First-principles data

VPd3 (Pm-3m) / r²SCAN / lattice constant a: 3.880 Å
HfZr2N2O3 (Cm), neutral Zr-on-Hf antisite (next to 3 N and 3 O), 32-atom cell / HSE06 / calculated width of the largest electronic gap close to E_F: 4.132 eV / calculated ε(lowest unoccupied) − ε(highest occupied): 4.132 eV
(110) tetragonal Ti₂CoZn surface (P4/mmm), 4.2-Å-thick slab / r2SCAN+rVV10 / calculated band-gap energy: 0.00 eV
(110) tetragonal Zr₂FeIn surface (P4/mmm), 6.7-Å-thick slab / PBEsol / mean nearest-neighbour (NN) spacing: 2.739 Å / slab thickness d between the centres of the outermost atoms: 4.649 Å / closest atom–atom distance: 2.519 Å
Ti2InN (P63/mmc), Br substituting for N, 1 in 8 / PBEsol / energy of substitution: 5.80 eV
Pd2Sn (Pnma), Pb substituting for Sn, 1 in 8 / r²SCAN / lattice constant a: 5.720 Å / cell length b: 4.349 Å / lattice parameter c: 8.181 Å / mean dopant-site bond length (CN = 10): 2.854 Å / ΔV_atom/V_atom: 0.942 %
(110) tetragonal VB surface (I4₁/amd), 4.2-Å-thick slab / r²SCAN / surface energy σ: 3.50 J m⁻²
tetragonal Sr₄Au₂N (I4/mmm) / HSE12s / density of states N(E) averaged over approximately E_F ± 0.4 eV: 0.406 states/eV per atom
monoclinic HfTiSSe₃ (Pm), sheet, 3-layer slab / r²SCAN / conduction band minimum below the vacuum level: 5.52 eV
Heusler TiCo₂Al (Fm3̄m), point defect Ta_Co, doped with 12.5% tantalum / MVS (remark: doubtful) / total spin magnetic moment of the cell: 5.992 μB
SrCeI4 (C2/c), Lu substituting for Sr, 1 in 4 / PBEsol / energy of substitution: 2.76 eV
MgZn3O4 (Cc), Ga substituting for Zn (site 3 of 3), 1 in 12 / SG4 (remark: doubtful: it includes the strain energy of another functional's geometry) / energy of substitution: -0.27 eV
Mg8YZn4 (C2/m), neutral Y vacancy, 52-atom cell / HISS / density of states N(E) averaged over approximately E_F ± 0.4 eV: 0.293 states/eV per atom
FeSi-type RuSi (P2₁3), point defect Ir_Ru, doped with 25% iridium / PBEsol (remark: doubtful) / total spin magnetic moment of the cell: 0.392 μB / maximum atom-resolved spin moment: 0.100 μB
trigonal WMo₂O₈ (P3̄m1) / rev-vdW-DF2 / density of states N(E) averaged over approximately E_F ± 0.4 eV: 0.286 states/eV per atom
YAg7Al5 (C2) / PBEsol / density of states N(E) averaged over approximately E_F ± 0.4 eV: 0.293 states/eV per atom
TiSiSb (P4/nmm), (100) surface, 9.0 Å film / vdW-DF-cx / calculated band-gap energy: 0.00 eV
monoclinic NbMo₅CN₅ (Pm) / PET-MAD-S 1.6 (machine-learned potential) / enthalpy of formation: -0.55 eV per atom
Nb5Fe (Cmmm), (100) surface, 6.8 Å film / MACE-MPA-0 (machine-learned potential) / surface energy σ: 1.99 J m⁻²
(001) orthorhombic MoCoNi₂ surface (Cmcm), 6.2-Å-thick slab / r2SCAN+rVV10 / calculated band-gap energy: 0.00 eV
Mn₂CoZn, (110) film, thickness: approx. 8 Å / HSE06 / density of states N(E) averaged over approximately E_F ± 0.2 eV: 0.296 states/eV per atom / spin polarization around the Fermi energy: -2.49 % / maximum atom-resolved spin moment: 4.107 μB
TaTi4Tl3 (Cmmm) / PET-OMat-S (machine-learned potential) / cell volume per atom: 19.1 Å³/atom
(112̄0) rhombohedral Y₂TeS surface (R3m), 4.0-Å-thick slab / MACE-MPA-0 (machine-learned potential) / surface energy σ: 0.75 J m⁻²
(001) cubic BaSi₂ surface (P4₃32), 5.0-Å-thick slab / TASK (remark: doubtful: the gap is so narrow that the bands may be crossed or inverted) / calculated E_g (direct): 0.183 eV; vs lab value: BaSi2 (Pnma): smallest direct gap = 1.39 eV (film, 500 nm, 295 K, direct absorption edge from photocurrent spectrum)